MnFe6Ge (space group P-6m2) / DFT (r2SCAN) / formation enthalpy: 0.06 eV/atom
Ti₂Ta₂In (0001) (space group R-3m, no. 166) / DFT (r2SCAN) / work function Φ: 4.22 eV
La₄Bi₂O (space group I4/mmm, no. 139) / r²SCAN+rVV10 / formation enthalpy: -1.61 eV/atom
Cu₂InBTe₄ (space group I-4, no. 82) / HSE06 with spin-orbit coupling where it matters, averaged at 300 K, over all directions / avg. mh* at the HSE06 level: 0.41 mₑ
HfNbC₂ (10-14) (space group R-3m, no. 166) / the study of adsorption in HSE06+D4 (starting from r²SCAN's structures) / HSE06+D4 adsorption energy of hydrogen: -0.22 eV / HSE06+D4 adsorption energy of sulfur: -1.27 eV / HSE06-D4 adsorption energy of H relative to that of S: 1.05 eV
La2I3Cl3 (space group P-6) / r²SCAN+rVV10 / formation enthalpy: -2.31 eV/atom
RbGdW2O8 (space group C2/c) / r²SCAN+U+rVV10 / incompressibility: 109 GPa
Cs₁₂BiHg₁₂Sb₁₁Se₃₆ (11-1) (space group Cm, no. 8) / DFT (r2SCAN) (remark: perhaps lowered by a distortion) / specific surface energy: 0.15 J/m2
SrHfZr₂N₄ (space group R3m, no. 160) / DFT (r2SCAN) / mean atomic volume: 13.1 Å3/atom
Ge₂TeS (space group P2₁/m, no. 11) / r²SCAN+rVV10 / incompressibility: 29 GPa
Sc₂CdN (space group P6₃/mmc, no. 194) / DFT (r2SCAN) / total magnetic moment per atom: 0.00 μB/atom
β-CaCr₂O₄ / DFT (r2SCAN) / incompressibility: 195 GPa [expt.: bulk modulus = 183 GPa (295 K, synchrotron X-ray diffraction to 16.2 GPa)]
SrAg₂Bi₂ (112) (space group P4/nmm, no. 129) / r²SCAN+rVV10 / specific surface energy: 0.62 J/m2
Cu₂CdGeSe₂S₂ (space group C2, no. 5) / DFT (r2SCAN) / mean atomic volume: 21.4 Å3/atom
Ni₂Si₃ (10-13) (space group P6₃/mmc, no. 194) / RPBE / ΔE_ads of undissociated N₂ at the RPBE level: -0.06 eV
Ti₄Ga₂AlGe₅ (116) (space group I-4m2, no. 119) / DFT-PBEsol / work function Φ: 4.33 eV
Cu₈ScGa₇O₁₆ (space group C2/m, no. 12) / DFT (r2SCAN) / incompressibility: 170 GPa
Y₁₆AgZn₇S₃₂ (310) (space group P-43m, no. 215) / DFT (r2SCAN) / specific surface energy: 0.65 J/m2
orthorhombic La₂Ti₂O₇ (110) (space group Cmc2₁, no. 36) / the study of adsorption in HSE06+D4 (starting from r²SCAN's structures) / E_ads of OH (HSE06+D4): 1.763 eV
BaCu₂Al₃ (space group Cmcm, no. 63) / r²SCAN+rVV10 / D_calc: 5.07 g cm⁻³ / E_hull (compound itself excluded from the hull): -43 meV atom⁻¹ / E_coh per atom: 3.96 eV/atom / electronic DOS g(EF): 0.21 per eV per atom
Mg(ClO4)2 (space group P21/c) / hybrid DFT (HSE06) / computed E_gap: 7.96 eV
SiSe₂ (space group P2₁/c, no. 14), P_Se defect / the study of a defect (r²SCAN+rVV10, against HSE06's band edges) / E_f(defect) at EF = (EV + EC)/2 for the most favorable chemical potentials: 1.07 eV
Nd₄Zr₃TiO₁₄ (space group R-3m, no. 166) / an optimally tuned hybrid (PBE-based) (remark: 4f levels left out) / offset of the lowest direct gap above the band gap, calculated with the optimally tuned hybrid: 0.00 eV / tuned percentage of short-range HF exchange: 23.6 % / mean-square spread of the Wannier orbital chosen for optimal tuning: 1.27 Å²
Sc10Ge3Te3 (space group P-62m) / DFT (r2SCAN) / particle elongation (Gibbs–Wulff construction): 1 / ECS flatness: 1.131 / Wulff area fraction of the main facet family: 49 % / weighted surface energy of the Wulff shape: 0.96 J/m2 / formation energy at a particle size of 5 nm: -0.757 eV/atom / Wulff crystal sphericity: 0.93